Calculated properties

We ran r²SCAN ΔSCF on r²SCAN+rVV10 geometries on a surface O atom (bonded to H and Hf, and to Hf of the adsorbate; accepting an H bond from O; 1.7 Å below the adsorbate-free surface's top heavy atom) beside the adsorbed product of the step O-H* + Hf(NMe2)4 → O-Hf(NMe2)3* + HNMe2 on amorphous HfO₂ with 6.7 OH groups/nm² (coverage 0.84 × 10¹⁴ cm⁻²) (remark: its lab check passed, but had no case like this; one small patch, and a learned potential made the glass; the product may have lower forms) and found that its O 1s core-level binding energy (CLBE, from the surface's pre-adsorption vacuum level, aligned to one measured peak) is 536.29 eV, its O 1s CLS relative to the substrate component is 1.94 eV, its initial-state contribution to the O 1s core-level shift relative to the substrate peak is 1.05 eV and its O 1s final-state shift vs. the substrate line is 0.89 eV.
We ran PBEsol ΔSCF on r²SCAN geometries on a pair made of a vacancy on the indium sublattice and a tungsten-on-indium substitution in bixbyite In₂O₃ (charge 0, on the In site with 6 O at 2.18 Å and the In site with 6 O at 2.13 to 2.23 Å, atom: W with 6 O at 1.81 to 2.15 Å, part of the defect) (remark: such values missed their lab check, which had only other elements; less sure, as charge may have moved towards the hole) and found that its W 4f XPS chemical shift vs. W on the In site (q = +3) is -1.03 eV.
When MoO2I adsorbed on Si-terminated Mo5Si3(110) is calculated with rev-vdW-DF2 (remark: this method missed its lab check on binding energies), the harmonic free energy of adsorption at 10 Pa and 200 °C is -3.00 eV, the harmonic free energy of adsorption at 10 Pa and 300 °C is -2.69 eV and the harmonic free energy of adsorption at 10 Pa and 400 °C is -2.37 eV.
When the splitting of surface-bound MoO(NH₃) into surface-bound Mo(NH₃) and one oxygen adatom on the (001) face of beta-Mo₂N terminated by molybdenum and nitrogen is calculated with RPBE//rev-vdW-DF2 (remark: this method puts whole depositions too far uphill), the ΔrE for separately adsorbed species is 0.93 eV.
When the reaction Si-CH3 + HCl → Si-Cl + CH4 of one molecule with one Si-CH3 bond in Si₂₂C₂₂O₃₃H₆₆ model of organosilicate glass (SiCOH) with a methyl-to-silicon ratio of 1 (at one 1.85 Å bond picked for a low product, with the attacked Si bonded to 2 O and 2 C, and the leaving C to 3 H and 1 Si at angles of 110°, 111° and 112° to the bond, in the product) is calculated with r²SCAN+rVV10 (remark: the glass is a bond-switching model), the net atomic charge on the attacked Si (Bader) is 3.08 e and the QTAIM charge of the molecule's Cl atom is -0.78 e.
We ran harmonic transition-state theory on r²SCAN+rVV10//rev-vdW-DF2 on the reaction B2* → 2 B* on Al-terminated γ-TiAl(110) (remark: the same calculation in rev-vdW-DF2 missed its lab check on barriers; the saddle has no imaginary mode on a rigid slab; the barrier may be too low, as DFT didn't follow the whole path; the slab's lower magnetic state isn't used) and found that its log10 k_fwd (s⁻¹) at 200 °C is -3.8, its log10 k_fwd (s⁻¹) at 300 °C is -0.8, its log10 k_fwd (s⁻¹) at 400 °C is 1.2 and its log10 of the reverse reaction rate per site in s⁻¹ at unit coverages and 300 °C is 6.6.
When an F atom (in C4F5; bonded to C; F-C 1.37 Å; one of 3 alike) of reacted hexafluorobutadiene (split into C4F5 (on N) and F (on Si)) on amorphous Si3N4 with 4.3 NH2 and 4.3 NH per nm² (coverage 0.86 per nm²) is calculated with r²SCAN on r²SCAN+rVV10 geometries (remark: one small patch, and a learned potential made the glass; the surface is metastable, as it has a lower form; other products may be lower; less sure, as electrons probably drifted into a level that the hole pulls down), the Bader charge on F in the core-hole state, including the charge of the hole is 0.05 e and the increase in the adsorbate's Bader electron population with the core hole (an overestimate of the charge transfer) is 0.19.
When a V_O defect decorated with H and F in the vicinity of the a-SiO₂-on-a-InGaZnO₄ interface (structural model 2) (in the amorphous InGaZnO₄, 6.6 Å away from interface 1) is calculated with HSE06 hybrid DFT (remark: one site in one model; shallow levels aren't counted), the charge state stable throughout the band gap of amorphous InGaZnO₄ is 2 e.
When a Hf atom (in Cl3Hf; bonded to 3 Cl, and to 3 O of the surface) of the adsorbed product of the step O-H* + HfCl4 → O-HfCl3* + HCl on hydroxylated m-ZrO₂(1̄11) slab with 4.5 bridge-bonded OH per nm² of surface (coverage 0.75 × 10¹⁴ cm⁻²) is calculated with PBEsol ΔSCF on r²SCAN+rVV10 geometries (remark: not checked against measurements; the product may have lower forms; less sure for a transition metal in a compound), the Hf 4f7/2 CLS relative to Hf coordinated to 4 Cl in an isolated HfCl₄ molecule is -2.91 eV.
When the gas-phase dissociative ionization e⁻ + AlCpCl → AlCp⁺ + Cl + 2 e⁻ is calculated with ωB97M-V//ωB97X-D3(BJ) (remark: not checked against measurements), the thermodynamic threshold energy at 0 K is 10.34 eV.
We ran RPBE//rev-vdW-DF2 on MoI₂ adsorbed on Mo(110) with an N precoverage of 10.7 nm⁻² (lateral cell area: 1.12 nm²) (remark: the same calculation in rev-vdW-DF2 missed its lab check on clean surfaces; the surface itself rearranges; a bond is so stretched that an adsorbate may be little more than its pieces; an adsorbed state may be short-lived; the layer has a lower arrangement that the search missed) and found that its change in adsorbate binding energy from the clean surface (positive = weakened, negative = strengthened) is 0.45 eV.
We ran PBEsol on rescaled r²SCAN geometries on a free-standing [100] NW (diameter 0.78 nm) of ZrN (Fm3̄m, No. 225) (modeled as a periodic Zr₉N₉ cell of 18 atoms) and found that its g(EF), electronic density of states per atom at the Fermi level is 0.386 states/(eV atom).
When a phosphorus-on-oxygen substitution in InGaZnO₄ (P2/m, No. 10) (ordered-cation model, O site with local environment In×3, Zn×1, mean 2.12 Å, N↑ − N↓ equivalent to 1 μB at q = +4 and 0 μB at q = +3) is calculated with HSE06 + one-dimensional multiphonon theory (remark: it has rearranged away from the named sites; one charge is never the lowest (negative U); an unsure charge correction; one vibration describes it poorly; from an extrapolated curve; near or past the s-wave limit, so it only shows fast capture; such values missed their lab check badly, and real capture can be far faster), the direct multiphonon electron capture cross-section at 300 K, charge state +4 is 1.3e-11 cm², the direct multiphonon electron capture cross-section at 150 K, charge state +4 is 2.7e-11 cm², the direct multiphonon electron capture cross-section at 450 K, charge state +4 is 8.6e-12 cm², the electron capture coefficient Cn at 300 K by direct multiphonon capture, initial charge state +4 is 0.00031 cm³/s and the thermal activation energy of σn near 300 K, electron capture at q = +4 is -0.03 eV.
When niobium on a lattice site in diamond cubic Si (ground-state structure at each charge state q) is calculated with DD-r²SCAN, the P_min (q = 0), lowest principal value of the elastic dipole tensor Pij (P > 0 for expansion) is 5.3 eV, the intermediate eigenvalue of the elastic dipole tensor in charge state 0 (positive for lattice expansion) is 5.3 eV and the highest principal component of the elastic dipole tensor, P_max (charge state 0, positive for expansion of the host) is 8.4 eV.
When L12 Al₃Sc is calculated with rev-vdW-DF2 in VASP, the formation enthalpy is -0.48 eV atom⁻¹. Experiment gives it a formation enthalpy of -174 kJ/mol, or -0.451 eV/atom (L12 ordered cubic, 300 K).
We ran PBE0-D3(BJ) on the gas-phase reaction TiHI3 → TiI2 + HI and found that its magnitude of the imaginary vibrational frequency at the first-order saddle point is 557 1/cm, its Ti-H distance of the breaking bond at the TS is 2.663 Å, its Ti-I distance of the breaking bond at the TS is 2.856 Å and its r‡(I···H), forming is 1.641 Å.
We ran PBEsol ΔSCF on r²SCAN geometries on a pair made of a vacancy on the silicon sublattice and an arsenic-on-silicon substitution in alpha-quartz SiO₂ (P3₂21, No. 154) (charge -3, atom: Si with 5 O at 1.63 to 1.83 Å, 1.8 Å from the defect) (remark: such values missed their lab check; an unsure alignment; the frozen core may make Si's shifts 10 to 20% too large) and found that its EB(Si 2p) − EB(Si 2p, perfect crystal) is -2.34 eV.
When CaPtGe (Pnma, No. 62) (after r2SCAN structural relaxation, unit cell with b < a < c) is calculated with HSE06 + Boltzmann transport with a constant mean free path (remark: not checked against measurements), the orbital magnetoresistance with the field perpendicular to the current (three-axis average, field × mean free path = 100 T nm) is 2.1 %, the orbital magnetoresistance with the field perpendicular to the current (three-axis average, field × mean free path = 1000 T nm) is 35 %, the relative resistivity change from orbital motion in a longitudinal magnetic field, averaged over three axes at Bℓ = 100 T nm is 0.80 % and the relative resistivity change from orbital motion in a longitudinal magnetic field, averaged over three axes at Bℓ = 1000 T nm is 16 %.
We ran r2SCAN meta-GGA on substitutional Zn solute on the Zr site at the (0001) deformation fault (I2) in Zr (P6₃/mmc, No. 194) (remark: not checked against measurements) and found that its segregation energy at the site closest to the fault plane (negative = bound) is -0.111 eV and its minimum segregation energy among sites near the fault, negative if attractive is -0.145 eV.
We ran HSE06 hybrid DFT on GaN (wurtzite), Sc content 29.2% of cation sites (zero pressure, one Ga₃₄Sc₁₄N₄₈ SQS) (remark: the same calculation in r2SCAN+rVV10 missed its lab check) and found that its ε∞ perpendicular to c is 5.33 and its ε∞ (E ∥ c) is 5.47.
When the gas-phase dissociative ionization e⁻ + iPrCpH → C5H5⁺ (SMILES [C]1=CC=CC1) + iPr + 2 e⁻ (parent molecule: 1-isopropylcyclopentadiene) is calculated with B2GP-PLYP-D3(BJ)//ωB97X-D3(BJ) (remark: this method's mean absolute error is over its lab check's limit; a ground state's spin is unsure), the thermodynamic threshold energy at 0 K is 12.70 eV.
When the reaction [S]* + MoF6 → F* + [S]MoF5* at a full inhibitor layer of butanethiol (bound by BuSH → C4H9* + S* + ½ H2; 2.7 per nm²) on clean W(110) (slab cell with a surface area of 1.48 nm²) is calculated with r²SCAN+rVV10 (remark: not checked against measurements), the adsorbed-product state energy with respect to the isolated reactants is -1.88 eV and the reaction energy including product desorption, relative to the separated reactants is 4.10 eV.
We ran r²SCAN+rVV10 on S-adsorbed Al(110) (θ = 13.3 S/nm², initially adsorbate-free surface) (A = 0.90 nm² per surface cell) (remark: a rebuilt layer, which a real surface needn't reach) and found that its mean QTAIM (Bader) atomic charge in the starting surface, surface Al subsequently bonded to 1 added S is 0.07 e, its final-state mean Bader charge of surface aluminum bonded to 1 added S is 0.43 e, its initial mean bond distance to back-bonded Al neighbors, intact bonds, for surface Al that takes up 1 added S is 2.834 Å and its dbb(Al–Al), mean over intact back bonds, after modification, surface Al bonded to 1 added S is 2.857 Å.
We ran r2SCAN meta-GGA on a single N-for-O substitution in amorphous-phase Ga₂O₃ (O site, pre-defect bonds to Ga of 1.82/1.87/2.16 Å, EF = EC, vs. ½N₂ and ½O₂) (remark: a learned potential made the glass; not checked against measurements, and a related check on crystals missed; a single hole may be bound too weakly; one site in one model) and found that its charged-state formation energy (q = 0) is 4.56 eV.